Simulation summary

Calculations on cubic Rb₂SiH₆ (Fm3̄m) (on the lattice of Cs2SiH6) with PET-OMAD-S (machine-learned potential) (remark: without LO-TO splitting) yield a highest zone-center phonon of 1702 cm⁻¹. Experimentally, unstrained Rb2SiH6 (Fm-3m) has a highest zone-centre phonon of 1742 cm⁻¹ (powder, Raman). Calculations on Ti6Al3C2N (Cm) with PBEsol (remark: without LO-TO splitting) yield a highest zone-center phonon of 697 cm⁻¹. With r2SCAN, we obtain for tetragonal Nb₂RuNiSn₂ (I4̄2d) (remark: without LO-TO splitting) a highest zone-center phonon of 248 cm⁻¹. Calculations on Pt2Se3Te (P3m1) (at 2 GPa) with rVV10 (remark: without LO-TO splitting) yield a highest zone-center phonon of 203 cm⁻¹.